Computed values

[r²SCAN+rVV10] orthorhombic ordered Mo0.75W0.25Se2 (Imm2): volume = 21 Å^3/atom
[LDA] Cu3TaSe2S2 (Cmm2), +1% biaxial strain in the (001) plane: volume = 20 Å^3/atom
[PBEsol] orthorhombic Ti5V3Si8 (Cmmm): volume = 14 Å^3/atom
[SCAN] cubic AgF (Pm-3m), +1% biaxial strain parallel to (001): volume = 13 Å^3/atom [experiment: unstrained AgF (Fm-3m): volume 14.89 Å³/atom (diffraction)]
[PBEsol] rhombohedral Al4PAs2Sb (R3m): volume = 24 Å^3/atom
[PET-OMat-S (machine-learned potential)] cubic BaZrO3 (Pm-3m), +0.5% uniaxial strain along [111]: volume = 15 Å^3/atom [experiment: unstrained BaZrO3 (Pm-3m): volume 14.73 Å³/atom (diffraction)]
[LDA] trigonal Al8Te3Se3S2 (P3m1): volume = 25 Å^3/atom
[GFN1-xTB (tight binding)] monoclinic NaAg4Br5 (C2/m): volume = 25 Å^3/atom
[SevenNet-l3i5 (machine-learned potential)] tetragonal LiCoAs (P4/nmm): volume = 14 Å^3/atom
[PBE] orthorhombic Ho11Mn4Pb9 (Cmmm): volume = 26 Å^3/atom
[r²SCAN+D3(BJ)] hexagonal TaW3S8 (P-6m2): volume = 18 Å^3/atom
[optB88-vdW] rhombohedral Bi2S3 (R-3m), +0.75% biaxial strain parallel to (0001): volume = 27 Å^3/atom [experiment: unstrained Bi2S3 (Pnma): volume 25.36 Å³/atom (diffraction)]
[SevenNet-l3i5 (machine-learned potential)] CO2 (P6222): volume = 8 Å^3/atom [experiment: CO2 (Pa-3): volume 14.82 Å³/atom (150 K, diffraction)]
[PBE] rhombohedral InAlMgO4 (R3m): volume = 12 Å^3/atom
[MACE-MPA-0 (machine-learned potential)] orthorhombic NbMo (Cmmm), under an applied pressure of 8 GPa: volume = 16 Å^3/atom
[PBEsol] SiGe3C4 (P-43m), -1.5% biaxial strain in the (111) plane: volume = 11 Å^3/atom